Within PBE0@PBE, a (110)-oriented calcium sulphate surface in F$\bar{4}$3m (t$_{film}$ = 6.0 Å) is found to have a calculated band gap of 7.6 eV.

Within HSEsol, a (100)-oriented titanium orthosilicate surface in Cmmm (t$_{film}$ = 12.5 Å) is found to have a calculated band gap of 2.7 eV.

Within HSE06@PBE, a 2D sheet of Mo$_{3}$SeS$_{5}$ is found to have a calculated band gap of 2.1 eV.

Within PW91, ZrTa$_{2}$Si$_{6}$ in C222 is found to have a calculated band gap of 0.0 eV.

a (11$\bar{2}$0)-oriented ordered In$_{0.5}$Ga$_{0.5}$N surface in R3m (t$_{film}$ = 8.5 Å) was studied in PW91, where its calculated band gap equals 0.6 eV. In experiments on In0.5Ga0.5N (alloy, wurtzite, P63mc), the band gap is 1.75 eV (film, 295 K, optical absorption).

Within r²SCAN, ordered Hf$_{0.5}$Ti$_{0.5}$O$_{2}$ in P2$_{1}$ is found to have a calculated band gap of 2.9 eV. In the lab, Hf0.5Ti0.5O2 (orthorhombic, Pbcn) shows an optical gap of 3.42 eV (film, annealed, indirect allowed transition, XPS Hf:Ti 0.38:0.62, optical absorption).

Within GGA-PBE, InAl$_{2}$N$_{3}$ in Cmc2$_{1}$ is found to have a calculated band gap of 2.3 eV.

Bi$_{2}$Sb$_{2}$PO$_{4}$Cl in Cm was studied in HSE06@PBE, where its calculated band gap equals 1.6 eV.